Simulation summary

In experiments on unstrained TiCrP (P-62m), the volume is 12.96 Å³/atom (diffraction). TiCrP (P-62m) (+2.4% biaxial strain in the (0001) plane) was studied in DFT-PBEsol, where its volume equals 12.8 Å³/atom.
potassium barium iridium oxide (K2BaIrO5) (Immm, no. 71) (at 6 gigapascals) was studied in DFT-r2SCAN, where its density of states within about 0.2 eV of the Fermi level equals 0.591 states/eV per atom.
intermetallic CaScAl6 (P4/mmm, no. 123) was studied in DFT-PBEsol, where its formation energy equals -0.32 eV/atom.
Within r2SCAN+rVV10, MoSn3S4Se4 (Pm) is found to have a volume of 24.2 Å³/atom.
calcium indium bromide (CaInBr6) (Fm-3m, no. 225) was studied in PET-MAD-S 1.6 (machine-learned potential), where its lowest optical phonon at the zone centre (negative if imaginary) equals -26.40 cm⁻¹.
As measured, unstrained PbS (Fm-3m) has a volume of 25.86 Å³/atom (120 K, diffraction). galena (PbS) (Fm-3m) (-0.5% biaxial strain in the (110) plane) was studied in AM05, where its volume equals 26.2 Å³/atom.
Within DFT-r2SCAN, Mg2Sc2Pd3Pt9 (Cm) (Cm order with 42% unlike pairs) is found to have a density of 14.88 g/cm³, a mean distance to the nearest neighbour of 2.775 Å, a lattice constant a of 7.916 Å, a lattice constant b of 7.890 Å, a lattice constant c of 8.843 Å and a β of the conventional cell of 116.5 °.
SnIBr2 (C2/m, no. 12) ((001)-plane biaxial strain: -3%, cell clamped out of plane) was studied in GW (G0W0@r2SCAN), where its calculated smallest direct gap equals 4.260 eV.
Within HSE12s, vanadium sulfide (VS) (I4_1md, no. 109) is found to have a calculated band gap of 0.00 eV.
W2CrTe4Se2 (P3m1) (spins alternating (10-10) planes) was studied in BEEF-vdW, where its magnetic moment equals 0.00 μB/atom.
rubidium silver yttrium fluoride (Rb2AgYF6) (Fm-3m, no. 225) was studied in DFT-PBEsol, where its calculated band gap equals 2.67 eV.
monoclinic Ba2BiTaO6 (+1.5% axial strain in the [001] direction) was studied in G0W0+BSE, where its median energy of the optical transitions equals 6.482 eV.